First-principles data

When Mg5InAl in P4/mmm is calculated with r²SCAN, the width of the hyperbolic region is 0.00 eV and the mean imaginary part of the interband dielectric function from 800 to 2500 nm is 49.
We ran GW (G₀W₀@r2SCAN) on YOF (yttrium oxyfluoride) in Pnma and found that its theoretical bandgap is 7.47 eV. Experimentally, YOF (R-3m) has a band gap of 7.2 eV (powder).